DFT results

PET-OMAD-S+D3(BJ) (machine-learned potential) run on CaZn₂P₂ (P3̄m1), biaxially strained by -0.75% in the (112̄0) plane finished: average volume per atom = 17.5 A^3/atom [experiment: unstrained CaZn2P2 (P-3m1): volume 19.31 Å³/atom (diffraction)]
PET-MAD-S 1.6 (machine-learned potential) run on hafnium(IV) selenide (HfSe₂) (Pca2₁) (remark: doubtful: it includes the strain energy of another functional's geometry) finished: total energy with respect to the P21/c structure = 32.77 meV atom⁻¹
MS2 run on Fe2C (Pnnm), spins alternating (001) planes finished: magnetic moment = 0.00 Bohr magnetons per atom [experiment: Fe2C (ε): saturation moment per atom 1.15 μB]
WC run on RhNiAl₂ (P4/mmm), -1.2% [001] uniaxial strain finished: DOS near E_F (about ±0.2 eV) = 0.451 states/eV per atom, mean magnitude of the group velocity on the Fermi surface = 4.346 10⁵ m/s
MACE-MPA-0 (machine-learned potential) run on NaFeNb₂O₆ (P4/mmm) finished: C44 = 50.31 GPa, Poisson's ratio (Voigt–Reuss–Hill average) = 0.314, longitudinal wave speed c_L in a polycrystal = 7.846 km s⁻¹, transverse sound velocity v_t of the polycrystalline aggregate = 4.084 km s⁻¹, Debye temperature from elastic constants = 579.8 K
PBEsol run on MgZnSiO₄ (Imma), biaxially strained by -0.8% in the (001) plane finished: elastic strain energy = 0.932 meV atom⁻¹, mean in-plane stress σ_∥ (positive = tensile) = -1.712 GPa
MACE-MPA-0 (machine-learned potential) run on Ge7Si5 (Cm), +1.5% shear strain between [001] and [010] finished: elastic strain energy = 0.695 meV atom⁻¹, shear stress = 0.671 GPa
r2SCAN run on SnSi₁₁ (C222), biaxially strained by +0.75% in the (001) plane (remark: doubtful) finished: elastic strain energy = 1.280 meV atom⁻¹
PBE run on Ti₆ZnSn (P6̄m2) finished: average volume per atom = 17.3 A^3/atom
PBE run on LaZn₅ (P6/mmm) (remark: doubtful) finished: DOS near E_F (about ±0.2 eV) = 0.418 states/eV per atom
HSE06@PBE run on wurtzite aluminium antimonide finished: calculated E_g = 1.57 eV [experiment: AlSb (F-43m): band gap 1.68 eV (27 K)]
PBE run on LaNiO₃ (Pm3̄m) (remark: doubtful: it includes the strain energy of another functional's geometry) finished: E_f = -2.09 eV per atom